DFT results

MACE-MPA-0 (machine-learned potential) run on Nd2MnReSn2 in P-4m2, at 1.5 GPa finished: V/N = 23.7 A^3/atom
WC run on ordered Hg0.4Cd0.6Te in R3m, rhombohedral finished: V/N = 34.6 A^3/atom
DFT (PBEsol) run on ScAgZn6 in Cmmm, orthorhombic, Cmmm ordering finished: V/N = 15.4 A^3/atom
r2SCAN meta-GGA run on KCu3S2 in R-3m, rhombohedral finished: V/N = 18.1 A^3/atom; vs lab value: KCu3S2 (C2/m): volume 18.23 Å³/atom (diffraction)
MACE-MPA-0 (machine-learned potential) run on ψ-Au3In2, (10-10) plane strained biaxially by +1.6% finished: V/N = 22.2 A^3/atom
rev-vdW-DF2 run on TlGaSeTe in P-6m2, hexagonal, (0001) plane strained biaxially by -4.5% finished: V/N = 30.0 A^3/atom
HSE06 hybrid DFT run on Y2Cu4Pb5 in I4/mmm finished: V/N = 22.9 A^3/atom
PET-OMat-S (machine-learned potential) run on Sb in Im-3m finished: V/N = 27.3 A^3/atom; vs lab value: Sb (R-3m): volume 30.14 Å³/atom (diffraction)
r2SCAN meta-GGA run on BaMnOsO6 in P312, trigonal (remark: doubtful) finished: V/N = 14.4 A^3/atom
r2SCAN meta-GGA run on MoAs2 (molybdenum diarsenide) in Cmc21, orthorhombic finished: V/N = 17.1 A^3/atom; vs lab value: MoAs2 (C2): volume 16.77 Å³/atom (diffraction)
DFT (PBEsol) run on Sn3Ge3Se5Te in P4mm, tetragonal, (001) plane strained biaxially by -0.8% finished: V/N = 24.5 A^3/atom
DFT (PBEsol) run on Cr2N (chromium heminitride) in Pbcn, orthorhombic finished: V/N = 9.3 A^3/atom; vs lab value: Cr2N (P-31m): volume 9.97 Å³/atom (diffraction)
r2SCAN+D3(BJ) run on BaBi4O6Br2 in I4/mmm, tetragonal finished: V/N = 19.6 A^3/atom
r2SCAN meta-GGA run on HfPtAu7 in Imm2, orthorhombic finished: V/N = 17.6 A^3/atom
DFT (PBEsol) run on Ti4Ga2GeC in P-3m1, trigonal finished: V/N = 14.7 A^3/atom
DFT (PBEsol) run on BaScP2O8 in P-3m1, trigonal finished: V/N = 14.8 A^3/atom
r2SCAN meta-GGA run on HgMnSeTe in P3m1 finished: V/N = 30.8 A^3/atom
r2SCAN+rVV10 run on Zr3AlN in Cmcm, orthorhombic, +3% [010] uniaxial strain finished: V/N = 17.6 A^3/atom
MS2 run on LaB4C4 in P-6m2, hexagonal, (0001) plane strained biaxially by -1.2% finished: V/N = 12.6 A^3/atom
rev-vdW-DF2 run on Mo2Sn3S6Se4 in P3m1, trigonal finished: V/N = 22.0 A^3/atom
HSE06 hybrid DFT run on Ru2NiSnSi2 in P4/mmm, tetragonal finished: V/N = 13.3 A^3/atom
r2SCAN meta-GGA run on Gd2Pd6In in P-3m1, trigonal, -0.75% [0001] uniaxial strain finished: V/N = 18.9 A^3/atom
HSE06 hybrid DFT run on Zn2InAs2 in I4/mmm finished: V/N = 21.7 A^3/atom
r2SCAN meta-GGA run on Ru2As3N in Pm, monoclinic finished: V/N = 14.8 A^3/atom
r2SCAN meta-GGA run on zircon lutetium vanadate finished: V/N = 12.8 A^3/atom; vs lab value: volume 12.80 Å³/atom (298 K, diffraction)
SevenNet-l3i5 (machine-learned potential) run on Fe6Co2Pt3Ni in Amm2, orthorhombic finished: V/N = 12.7 A^3/atom
SCAN+rVV10 run on Li2MgI4 in Cmmm finished: V/N = 29.9 A^3/atom
r2SCAN meta-GGA run on ordered Cd0.75Hg0.25Se in R3m, rhombohedral finished: V/N = 29.1 A^3/atom
DFT (PBEsol) run on LaZnP in P63/mmc, hexagonal finished: V/N = 20.2 A^3/atom
r2SCAN meta-GGA run on AgHBr2 in I4/mcm, tetragonal finished: V/N = 20.7 A^3/atom
SevenNet-0 (machine-learned potential) run on NaNiF3 (sodium nickel trifluoride) in Pm-3m, cubic finished: V/N = 12.8 A^3/atom; vs lab value: NaNiF3 (Pnma): volume 11.42 Å³/atom (diffraction)
HSE06+D3(BJ) run on C34H24O2 in C2/c, monoclinic finished: V/N = 9.5 A^3/atom